Simulation summary

Task: estimate the PBE result for ordered Ge<sub>0.5</sub>Si<sub>2.5</sub>N<sub>4</sub> in R-3m, No. 166.
Answer: lattice constant a 5.561 Å and lattice constant c 13.69 Å

Task: estimate the PBE result for NiFe<sub>2</sub> in I4/mmm, No. 139 (-2% biaxial strain in the (001) plane).
Answer: lattice constant a 2.439 Å and lattice constant c 11.30 Å

Task: estimate the PBE+D3(BJ) result for Ga substituting for Sn (site 1 of 3) in TiSn3S3Se5 in P3m1 (1 in 9).
Answer: lattice constant a 3.683 Å, lattice constant c 23.34 Å, mean distance from the doped site to its 6 nearest neighbours 2.558 Å and change in volume per atom -2.213 %

Task: estimate the r2SCAN result for Si7C6Ge in Cm.
Answer: lattice constant a 10.61 Å, lattice constant b 3.146 Å, lattice constant c 9.668 Å and β of the conventional cell 95.80 °

Q: What does PBEsol give for an Au dopant on a Co site (Au<sub>Co</sub>) (site 2 of 4) in Co<sub>7</sub>Fe in P4/mmm, No. 123 (with 7.14% gold)?
A: The lattice constant a is 3.537 Å, the lattice constant c is 6.989 Å, the mean distance from the doped site to its 12 nearest neighbours is 2.539 Å and the change in volume per atom is 4.083 %.

Q: What does PBE+D3(BJ) give for a Fe dopant on a vanadium site (Fe<sub>V</sub>) in VMoS<sub>4</sub> in P-6m2, No. 187 (site fraction 1/4)?
A: The lattice constant a is 3.123 Å, the lattice constant c is 11.82 Å, the mean distance from the doped site to its 6 nearest neighbours is 2.282 Å and the change in volume per atom is -1.353 %.

Q: What does PBE give for MgV2O6 in C2/m?
A: The lattice constant a is 10.11 Å, the lattice constant b is 3.471 Å and the lattice constant c is 7.093 Å.

Q: What does PBEsol give for MgO in F-43m?
A: The lattice constant a is 4.572 Å, the density is 2.802 g/cm³, the mean distance to the nearest neighbour is 1.980 Å and the mean distance from Mg to its 4 nearest neighbours is 1.980 Å.
Measurements on MgO (periclase, Fm-3m) find a density of 3.58 g/cm³ (298 K).

Q: What does PBEsol give for ordered WGe<sub>0.5</sub>Si<sub>1.5</sub> in Pm, No. 6?
A: The lattice constant a is 4.565 Å, the lattice constant b is 4.570 Å and the lattice constant c is 7.915 Å.

Task: estimate the r2SCAN result for GeSnO4 in Cmmm.
Answer: lattice constant a 6.437 Å, lattice constant b 6.551 Å, lattice constant c 3.050 Å, density 6.593 g/cm³, mean distance to the nearest neighbour 1.924 Å and shortest distance between two atoms 1.876 Å

Task: estimate the PBEsol result for Sr substituting for K (14-fold site) in K3Au3Sb2 in R-3m (1 in 12).
Answer: lattice constant a 6.141 Å, lattice constant c 21.57 Å, mean distance from the doped site to its 14 nearest neighbours 3.601 Å and change in volume per atom -0.868 %

Task: estimate the PBEsol result for VCrO<sub>4</sub>-III.
Answer: lattice constant a 5.530 Å, lattice constant b 8.222 Å, lattice constant c 6.001 Å, density 4.063 g/cm³, mean distance to the nearest neighbour 1.750 Å and shortest distance between two atoms 1.662 Å
When it is measured, a = 5.568, b = 8.208, c = 5.977 Å (orthorhombic VCrO4-type (phase III), 300 K, powder XRD, on the paper's own axes).

Q: What does PBE give for Bi substituting for Si (site 3 of 3) in TaSiC2 in P3m1 (1 in 9)?
A: The lattice constant a is 3.254 Å, the lattice constant c is 16.74 Å, the mean distance from the doped site to its 4 nearest neighbours is 2.300 Å and the change in volume per atom is 3.158 %.

Q: What does PBEsol give for MnP-type CrAs?
A: The lattice constant a is 5.586 Å, the lattice constant b is 3.471 Å, the lattice constant c is 6.188 Å, the density is 7.027 g/cm³, the mean distance to the nearest neighbour is 2.429 Å and the shortest distance between two atoms is 2.429 Å.
Measurements on CrAs (Pnma) find a = 3.49 Å (oP8, on the paper's own axes) and a density of 6.81 g/cm³ (B31 (MnP type)).

Q: What does PBEsol give for a S dopant on a N site (S<sub>N</sub>) (site 2 of 2) in δ3-MoN (site fraction 1/16)?
A: The lattice constant a is 5.726 Å, the lattice constant c is 5.673 Å, the mean distance from the doped site to its 6 nearest neighbours is 2.348 Å and the change in volume per atom is 2.764 %.

Task: estimate the PBE result for a film, in (11-20) orientation, of TiS (film thickness ~8 Å).
Answer: lattice constant a 3.221 Å, lattice constant b 5.661 Å, mean distance to the nearest neighbour 2.429 Å and height between the outermost atoms 6.899 Å

Q: What does PBEsol give for a Hf dopant on a Ta site (Hf<sub>Ta</sub>) in TaLi<sub>5</sub>O<sub>5</sub> in C2/m, No. 12 (site fraction 1/6)?
A: The lattice constant a is 9.707 Å, the lattice constant b is 4.014 Å, the lattice constant c is 5.798 Å, the mean distance from the doped site to its 6 nearest neighbours is 2.056 Å and the change in volume per atom is 0.768 %.

Q: What does PBEsol give for Mo<sub>2</sub>W<sub>2</sub>GeSi<sub>7</sub> in Pm, No. 6?
A: The lattice constant a is 4.537 Å, the lattice constant b is 4.537 Å and the lattice constant c is 7.865 Å.

Task: estimate the r2SCAN result for W substituting for Cr in Rb3Cr2Cl9 in P63/mmc (1 in 4).
Answer: lattice constant a 7.056 Å, lattice constant c 17.75 Å, mean distance from the doped site to its 6 nearest neighbours 2.435 Å and change in volume per atom 0.740 %

Task: estimate the LDA result for rock-salt CdS in Fm-3m.
Answer: lattice constant a 5.333 Å, density 6.325 g/cm³, mean distance to the nearest neighbour 2.667 Å and shortest distance between two atoms 2.667 Å
Measurements on CdS (Fm-3m) find a = 5.464 Å (powder). Measurements on CdS (greenockite, P63mc) find a density of 4.9 g/cm³ (298 K).

Q: What does PBE give for a N dopant on a C site (N<sub>C</sub>) in Sn<sub>2</sub>CSi in P3m1, No. 156 (with 11.1% nitrogen)?
A: The lattice constant a is 3.924 Å, the lattice constant c is 6.582 Å, the mean distance from the doped site to its 4 nearest neighbours is 2.329 Å and the change in volume per atom is 0.266 %.

Q: What does PBEsol give for rutile VO<sub>2</sub> in P4<sub>2</sub>/mnm, No. 136?
A: The lattice constant a is 4.540 Å and the lattice constant c is 2.807 Å.
Experimentally, it has a = 4.54 Å (rutile, X-ray diffraction).

Task: estimate the PBE result for defect chalcopyrite CdGa2Se4 in I-4.
Answer: lattice constant a 5.867 Å, lattice constant c 10.98 Å, density 4.988 g/cm³, mean distance to the nearest neighbour 2.488 Å and mean distance from Ga to its 4 nearest neighbours 2.455 Å
In the lab, it shows a = 5.73 Å (thiogallate type (defect chalcopyrite)) and a density of 5.32 g/cm³ (defect chalcopyrite).

Task: estimate the PBE result for ordered Ge<sub>0.5</sub>Si<sub>0.5</sub>O<sub>2</sub> in P2<sub>1</sub>/c, No. 14.
Answer: lattice constant a 5.169 Å, lattice constant b 4.370 Å and lattice constant c 5.168 Å